DFT results

TlInTe$_5$ (I$\bar{4}$), I$\bar{4}$ ordering, 33% unlike pairs by PW91 (remark: doubtful: it includes the strain energy of another functional's geometry) → energy relative to the I-4 order with 100% unlike pairs -0.996 meV/atom
Mg2Si (Fm-3m) by revPBE+D3(BJ) → volume 20.1 Å³/atom; vs expt.: volume = 21.22 Å³/atom (diffraction)
moissanite-6H (SiC), +0.5% (0001) biaxial strain by HSE06@PBE → calculated smallest direct gap 4.178 eV; vs expt.: unstrained SiC (cubic, F-43m): smallest direct gap = 6.0 eV (300 K)
GaAlSb2 (R3m) by PBEsol → volume 29.0 Å³/atom
InCuO (Cmme), at 15 GPa by SevenNet-0 (machine-learned potential) (remark: doubtful: it relaxed to a cell whose proportions differ from the given one's by over 8%) → volume 13.2 Å³/atom
zinc-blende HgTe by SCAN → volume 34.0 Å³/atom; vs expt.: volume = 33.70 Å³/atom (diffraction)
ScPb2TaS6 (Fm-3m) by MACE-MPA-0 (machine-learned potential) → volume 23.4 Å³/atom
ordered Mo$_{0.75}$W$_{0.25}$Se$_2$ (Imm2), +1.2% (010) biaxial strain by PET-OMat-S+D3(BJ) (machine-learned potential) → energy relative to the unstrained cell 3.698 meV/atom, mean in-plane stress, positive in tension 2.447 GPa